[mBJ] monoclinic Cd1 O8 W2 Zn1 (P2): calculated lowest direct band-gap energy E_dir = 4.155 eV
[DFT-PBE] rhombohedral Li7 Na1 O4 (R3̄m): calculated lowest direct band-gap energy E_dir = 2.507 eV
[DFT-r2SCAN] LaPb2TaO6 (C2/m), -1.2% biaxial strain in the (001) plane: calculated lowest direct band-gap energy E_dir = 2.423 eV
[DFT-PBE] willemite-II Si3N4 (I-43d), -1.5% biaxial strain in the (111) plane, other dimensions held: calculated lowest direct band-gap energy E_dir = 4.246 eV [measured: unstrained Si3N4 (cubic spinel, Fd-3m): band gap 4.8 eV (powder, soft X-ray absorption and emission spectroscopy)]